{"compound": "CoTe2", "space_group": "P63/mmc", "method": "rev-vdW-DF2", "volume [Å³ per atom]": 23.1, "measured": "CoTe2 (Pnnm): volume = 21.60 Å³/atom (diffraction)"}
{"compound": "Co3NiSi8", "space_group": "R-3m", "system": "-2% biaxial strain in the (0001) plane", "method": "LDA", "density of states within about 0.4 eV of the Fermi level [states/eV per atom]": 0.252, "energy relative to the unstrained cell [meV/atom]": 11.54, "mean in-plane stress, positive in tension [GPa]": -7.694}
{"compound": "ScCr4Sb2", "space_group": "P42nm", "method": "GGA-PBE", "lattice constant a [Å]": 7.335, "lattice constant c [Å]": 4.369}
{"compound": "Mn3CoNi4", "space_group": "Cmmm", "method": "MACE-MPA-0 (machine-learned potential)", "remark": "doubtful: it relaxed to a cell whose proportions differ from the given one's by over 8%", "lowest optical phonon at the zone centre (negative if imaginary) [cm⁻¹]": 114.1}
{"compound": "Tl3SbCl6", "space_group": "Fm-3m", "method": "GGA-PBE", "lattice constant a [Å]": 11.32, "density [g/cm³]": 4.342, "mean distance to the nearest neighbour [Å]": 2.960, "shortest distance from Tl to its first shell of neighbours [Å]": 3.003, "longest distance from Tl to its first shell of neighbours [Å]": 4.005}
{"compound": "BaPbTi2O6", "space_group": "Pmm2", "method": "MACE-MPA-0 (machine-learned potential)", "remark": "doubtful: it relaxed to a cell whose proportions differ from the given one's by over 8%", "volume [Å³ per atom]": 13.9}
{"compound": "Sc2Y3B3N8", "space_group": "Pm", "method": "r²SCAN", "remark": "doubtful", "hole mass (harmonic mean over directions) [m_e]": 1.290}
{"compound": "hcp Y", "space_group": "P63/mmc", "system": "+1.5% uniaxial strain along [11-20]", "method": "GGA-PBEsol", "remark": "without LO-TO splitting", "highest zone-center phonon frequency [cm⁻¹]": 154}
{"compound": "Hf5Zr2C7", "space_group": "C2/m", "system": "-1% biaxial strain in the (100) plane", "method": "GGA-PBEsol", "longest distance from Zr to its first shell of neighbours [Å]": 2.319, "strain normal to the (100) plane [%]": 0.565}
{"compound": "ordered Si0.5Sn0.5", "space_group": "P63mc", "method": "GGA-PBE", "volume [Å³ per atom]": 27.8}
{"compound": "SiO2", "space_group": "P6322", "system": "at 2 GPa", "method": "non-SCC DFTB (tight binding)", "volume [Å³ per atom]": 13.9, "measured": "SiO2 (P3221) at ambient pressure: volume = 12.55 Å³/atom (diffraction)"}
{"compound": "TiN", "space_group": "Fm-3m", "system": "on the lattice of ScN", "method": "LDA", "bulk modulus [GPa]": 134, "measured": "unstrained TiN (Fm-3m): bulk modulus = 277 GPa"}
{"compound": "wurtzite GaN", "system": "+2.4% biaxial strain in the (11-20) plane", "method": "HSE06@PBE", "calculated band gap [eV]": 2.73, "measured": "unstrained GaN (P63mc): band gap = 3.4 eV (bulk)"}
{"compound": "CsCl-type ZrCu", "system": "-1.5% biaxial strain in the (001) plane", "method": "r²SCAN", "remark": "doubtful", "energy relative to the unstrained cell [meV/atom]": 0.614}
{"compound": "NiCoZnSi", "space_group": "F-43m", "system": "at 6 GPa", "method": "PET-OMat-S (machine-learned potential)", "volume [Å³ per atom]": 11.2}
{"compound": "delafossite AgRhO2", "method": "SevenNet-l3i5 (machine-learned potential)", "volume [Å³ per atom]": 13.4}
{"compound": "CoAl", "space_group": "C2/m", "system": "-2% biaxial strain in the (010) plane", "method": "PET-OMat-S (machine-learned potential)", "energy relative to the unstrained cell [meV/atom]": 8.375, "mean in-plane stress, positive in tension [GPa]": -5.843}
{"compound": "Cd2HgS2Se", "space_group": "P3m1", "system": "+1.6% biaxial strain in the (0001) plane", "method": "PET-OMAD-S (machine-learned potential)", "volume [Å³ per atom]": 26.5}
{"compound": "ordered CoGe0.25Si0.75", "space_group": "R3", "system": "-2.4% biaxial strain in the (10-10) plane", "method": "GGA-PBEsol", "volume [Å³ per atom]": 10.7}
{"compound": "Pb2HfRuO6", "space_group": "C2/m", "method": "LDA", "density of states within about 0.2 eV of the Fermi level [states/eV per atom]": 0.352, "spin polarisation near the Fermi level [%]": -72.88, "largest spin moment on one atom [μB]": 1.324}
{"compound": "cubic perovskite KNbO3", "system": "+2.25% biaxial strain in the (001) plane", "method": "HSE", "calculated smallest direct gap [eV]": 3.206}
{"compound": "Cd3Zn3S5Se", "space_group": "Cm", "method": "PBE0@PBE", "calculated smallest direct gap [eV]": 3.073}
{"compound": "α-AlF3", "system": "at 4 GPa", "method": "PET-OMAD-S+D3(BJ) (machine-learned potential)", "volume [Å³ per atom]": 9.8, "measured": "AlF3 (R-3c) at ambient pressure: volume = 10.90 Å³/atom (diffraction)"}
{"compound": "MoSeS", "space_group": "C2/m", "method": "r2SCAN+rVV10", "remark": "doubtful", "mean electron effective mass [electron masses]": 0.60}